DFT (LDA) run on 2H-tungsten ditelluride (remark: without LO-TO splitting) finished: maximum zone-center phonon frequency (no LO-TO splitting) = 249 cm^-1
DFT-PBEsol run on Mg₅ZnS₆ in Cmmm, no. 65 (remark: without LO-TO splitting) finished: maximum zone-center phonon frequency (no LO-TO splitting) = 311 cm^-1
PBE+D3(BJ) run on Ti₂CO₂ in I4̄m2, no. 119, on the lattice of Ge2CO2 (remark: without LO-TO splitting) finished: maximum zone-center phonon frequency (no LO-TO splitting) = 789 cm^-1
r2SCAN+D4 run on CuAu-ordered Al₀.₅Ga₀.₅As (remark: without LO-TO splitting) finished: maximum zone-center phonon frequency (no LO-TO splitting) = 378 cm^-1
DFT-PBEsol run on K4PCl in R-3m (remark: without LO-TO splitting) finished: maximum zone-center phonon frequency (no LO-TO splitting) = 221 cm^-1
SevenNet-0 (machine-learned potential) run on Ga₃AlAs₂Bi₂ in Cm, no. 8, on the lattice of Ga3AlAs2Sb2 (remark: without LO-TO splitting) finished: maximum zone-center phonon frequency (no LO-TO splitting) = 341 cm^-1
PET-OMat-S (machine-learned potential) run on PbZn₆S₇ in R3m, no. 160 (remark: without LO-TO splitting) finished: maximum zone-center phonon frequency (no LO-TO splitting) = 329 cm^-1
MACE-MPA-0 (machine-learned potential) run on MgMn in Pm3̄m, no. 221, on the lattice of LiMg (remark: without LO-TO splitting) finished: maximum zone-center phonon frequency (no LO-TO splitting) = 170 cm^-1
PET-OMat-S (machine-learned potential) run on PtGeSb₂TeSe₄ in Cm, no. 8 (remark: without LO-TO splitting) finished: maximum zone-center phonon frequency (no LO-TO splitting) = 193 cm^-1
DFT-PBEsol run on tetragonal BaTiO3 in P4mm, +1% uniaxial strain along [100] (remark: without LO-TO splitting) finished: maximum zone-center phonon frequency (no LO-TO splitting) = 514 cm^-1 [experiment: unstrained BaTiO3 (tetragonal perovskite, P4mm): highest zone-centre phonon 520 cm⁻¹ (powder, 300 K, Raman spectroscopy)]
rVV10 run on ordered W₀.₅Mo₀.₅Te₂ in Pmmn, no. 59, +1.5% uniaxial strain along [001], other dimensions held (remark: without LO-TO splitting) finished: maximum zone-center phonon frequency (no LO-TO splitting) = 263 cm^-1
PBE+D3(BJ) run on InGa3Te4 in P3m1 (remark: without LO-TO splitting) finished: maximum zone-center phonon frequency (no LO-TO splitting) = 277 cm^-1
CHGNet 0.3.0 (machine-learned potential) run on L10 MnGa in P4/mmm (remark: without LO-TO splitting) finished: maximum zone-center phonon frequency (no LO-TO splitting) = 185 cm^-1
PET-MAD-S 1.6 (machine-learned potential) run on cupric oxide (CuO) in P4₂/mmc, no. 131, -1% uniaxial strain along [110] (remark: without LO-TO splitting) finished: maximum zone-center phonon frequency (no LO-TO splitting) = 544 cm^-1 [experiment: unstrained CuO (monoclinic (tenorite), C2/c): highest zone-centre phonon 625 cm⁻¹ (powder, 300 K, Raman spectroscopy)]
DFT-PBEsol run on In₃PAs₂ in Imm2, no. 44 (remark: without LO-TO splitting) finished: maximum zone-center phonon frequency (no LO-TO splitting) = 306 cm^-1
PBE+D3(BJ) run on ordered InSe₀.₅S₀.₅ in R3m, no. 160 (remark: without LO-TO splitting) finished: maximum zone-center phonon frequency (no LO-TO splitting) = 261 cm^-1
BLYP run on Y₂PtZn in P4/mmm, no. 123 (remark: without LO-TO splitting) finished: maximum zone-center phonon frequency (no LO-TO splitting) = 181 cm^-1
MACE-MPA-0 (machine-learned potential) run on Nb₃CO₂ in P3̄m1, no. 164 (remark: without LO-TO splitting) finished: maximum zone-center phonon frequency (no LO-TO splitting) = 498 cm^-1
DFT-r2SCAN run on aluminium phosphate (AlPO₄) in I4̄, no. 82, -2.25% biaxial strain in the (001) plane, other dimensions held (remark: without LO-TO splitting) finished: maximum zone-center phonon frequency (no LO-TO splitting) = 1110 cm^-1
rigid-ion Morse (force field) run on TiSnSi₂O₈ in P3, no. 143 (remark: without LO-TO splitting) finished: maximum zone-center phonon frequency (no LO-TO splitting) = 1056 cm^-1
PET-MAD-S 1.6 (machine-learned potential) run on Au₂Ga₂SeTe₃ in Fmm2, no. 42 (remark: doubtful: it relaxed to a cell whose proportions differ from the given one's by over 8%; without LO-TO splitting) finished: maximum zone-center phonon frequency (no LO-TO splitting) = 262 cm^-1
MACE-MPA-0 (machine-learned potential) run on Ca₄PBiO in I4mm, no. 107, on the lattice of Ca4AsBiO (remark: without LO-TO splitting) finished: maximum zone-center phonon frequency (no LO-TO splitting) = 343 cm^-1
PET-OMat-S (machine-learned potential) run on Ruddlesden-Popper Ba2PbO4 in I4/mmm, at 20 GPa (remark: without LO-TO splitting) finished: maximum zone-center phonon frequency (no LO-TO splitting) = 738 cm^-1
PET-OMAD-S (machine-learned potential) run on ordered GaP₀.₅Sb₀.₅ in P4̄m2, no. 115, on the lattice of Ga2AsSb (remark: without LO-TO splitting) finished: maximum zone-center phonon frequency (no LO-TO splitting) = 295 cm^-1
DFT-r2SCAN run on Ga₂NP in P3m1, no. 156, -1.2% uniaxial strain along [0001] (remark: without LO-TO splitting) finished: maximum zone-center phonon frequency (no LO-TO splitting) = 590 cm^-1
DFT-PBEsol run on ordered Zr₀.₅Hf₀.₅O₂ in P4/mmm, no. 123, at 15 GPa (remark: without LO-TO splitting) finished: maximum zone-center phonon frequency (no LO-TO splitting) = 729 cm^-1
PET-MAD-S 1.6+D3(BJ) (machine-learned potential) run on AsSbI₆ in R3, no. 146 (remark: without LO-TO splitting) finished: maximum zone-center phonon frequency (no LO-TO splitting) = 185 cm^-1
optB88-vdW run on graphite (C) in P63/mmc, -1% biaxial strain in the (0001) plane (remark: without LO-TO splitting) finished: maximum zone-center phonon frequency (no LO-TO splitting) = 1637 cm^-1 [experiment: unstrained C (hexagonal graphite, P63/mmc): highest zone-centre phonon 1588 cm⁻¹ (298 K, E1u mode, infrared-active, infrared reflectance)]
PET-OMat-S+D3(BJ) (machine-learned potential) run on copper cadmium tin sulfide (Cu₂CdSnS₄) in I4̄2m, no. 121, on the lattice of Cu2CdSnSe4 (remark: without LO-TO splitting) finished: maximum zone-center phonon frequency (no LO-TO splitting) = 272 cm^-1
r2SCAN+D3(BJ)-ATM run on Al₅GaP₆ in P31m, no. 157, +1.6% biaxial strain in the (0001) plane (remark: without LO-TO splitting) finished: maximum zone-center phonon frequency (no LO-TO splitting) = 430 cm^-1
DFT-PBE run on β-sodium disulfide, +0.5% uniaxial strain along [0001] (remark: without LO-TO splitting) finished: maximum zone-center phonon frequency (no LO-TO splitting) = 432 cm^-1 [experiment: unstrained NaS (P63/mmc): highest zone-centre phonon 450 cm⁻¹ (powder, Raman)]
PET-MAD-S 1.6 (machine-learned potential) run on Sn₂NF₄Br in Pmmm, no. 47 (remark: without LO-TO splitting) finished: maximum zone-center phonon frequency (no LO-TO splitting) = 809 cm^-1